Calculated properties

Q: What does GGA-PBEsol give for Ir10CuPd (P-6m2)?
A: The calculated band gap is 0.00 eV.

Task: estimate the r²SCAN result for Ta4Al2CN (P-31m).
Answer: average volume per atom 14.0 A^3/atom

Task: estimate the optB88-vdW result for ZrGeSi2O8 (P3).
Answer: calculated band gap 4.80 eV

Q: What does HSE give for Mg3TaO4 (Cmmm)?
A: The mean density of states in a window of roughly ±0.2 eV centred on EF is 0.165 states/eV per atom.

Q: What does GGA-PBEsol give for Sr2CdO3 (I4/mmm)?
A: The elastic constant C33 is 192.6 GPa, the elastic constant C44 is 51.41 GPa, the Poisson's ratio (Voigt–Reuss–Hill average) is 0.264, the speed of sound (longitudinal, polycrystalline) is 5.418 km s⁻¹, the polycrystalline shear wave velocity is 3.068 km s⁻¹ and the Debye temperature ΘD from the average sound velocity is 406.2 K.

Task: estimate the r²SCAN result for BaCu2S2 (I4/mmm) (+1.5% uniaxial strain along [110]).
Answer: unit-cell edge length a 3.903 Å, c 12.60 Å, density 5.686 g/cm³, average distance from each atom to its closest neighbor 2.563 Å, shortest bond length from Ba to its first coordination sphere 3.251 Å and maximum distance from Ba to its first-shell neighbors 3.303 Å
As measured, unstrained BaCu2S2 (I4/mmm) has a = 3.91 Å.

Task: estimate the GGA-PBEsol result for Sr4Li3AgTe4F4 (I-42m).
Answer: average volume per atom 21.5 A^3/atom

Task: estimate the GGA-PBEsol result for FrCrF6 (R-3m) (spins alternating (10-11) planes).
Answer: maximum spin magnetic moment on a single atom 0.974 μ_B and ΔE vs. ferromagnetic start 7.33 meV per Cr atom

Task: estimate the HSE06+D3 result for Bi2Se2Te (R3m) (+3% biaxial strain in the (0001) plane).
Answer: ε⊥ (normal to the (0001) plane) -3.289 %

Task: estimate the HSE result for TiIr (P4/mmm) (-1.6% uniaxial strain along [110]).
Answer: mean density of states in a window of roughly ±0.2 eV centred on EF 0.572 states/eV per atom, mean carrier speed at the Fermi energy 5.896 10⁵ m/s, energy relative to the unstrained structure 2.305 meV atom⁻¹ and uniaxial normal stress (compression negative) -2.925 GPa

Task: estimate the PET-OMAD-S (machine-learned potential) result for dimanganese boride (I4/mcm) (at 8 GPa).
Answer: average volume per atom 8.3 A^3/atom
As measured, Mn2B (I4/mcm) at ambient pressure has a volume of 9.29 Å³/atom (diffraction).

Q: What does optB88-vdW give for double perovskite La2ZnIrO6 (at 7.5 GPa)?
A: The net magnetization is 0.09 μ_B/atom.